DFT results

Crystal	Symmetry	Theory	Result	measured
Mg₂CuAl₃	P6₃/mmc, no. 194	r²SCAN	E_form -0.12 eV/atom	-
AgBiP₂S₆	P1̄, no. 2	r2SCAN+D4	volume 22.1 A^3/atom	volume 21.67 Å³/atom (293 K, diffraction)